With vdW-DF-cx, we obtain for intermetallic Au3Bi3In2Sn (space group P3m1, no. 156) an electronic density of states near the Fermi level (within about 0.2 eV) of 0.414 states/eV per atom.

With LDA, we obtain for Ag3AsS3 (space group C2/c, no. 15) an average volume per atom of 20 Å³ per atom. In experiments on it, the volume is 21.53 Å³/atom (diffraction).